First-principles data

| Crystal | Symmetry | Theory | Atomic volume [Å3/atom] | experiment |
|---|---|---|---|---|
| fluorite-type platinum dialuminide | Fm-3m | PW91 | 18 | volume 17.20 Å³/atom (diffraction) |
| cubic scandium mononitride | - | DFT-LDA | 11 | volume 10.94 Å³/atom (diffraction) |
| HfTaSi4 | C2/m | MACE-MPA-0 (machine-learned potential) | 15 | - |
| Cd2InGa3S8 | C2 | DFT (PBEsol) | 23 | - |
| MoSSe | Cm | PBE+D3(BJ) | 18 | - |
| ordered Sc0.6Ga0.4N | I4/mmm | DFT (PBEsol) | 11 | - |
| ordered Ga0.5Al0.5Sb | R3m | MACE-MPA-0+D3(BJ) (machine-learned potential) | 29 | - |
| zinc(II) oxide | - | rigid-ion Morse (force field) | 12 | volume 11.80 Å³/atom (diffraction) |
| HfPtS4 | P2/m | optB88-vdW | 21 | - |
| ordered CdTe0.75S0.25 | P-43m | DFT (PBE) | 34 | - |
| LiLaSb2 | P4/nmm | DFT (PBEsol) | 26 | - |
| HfZrTiN3 | Imm2 | DFT (PBEsol) | 11 | - |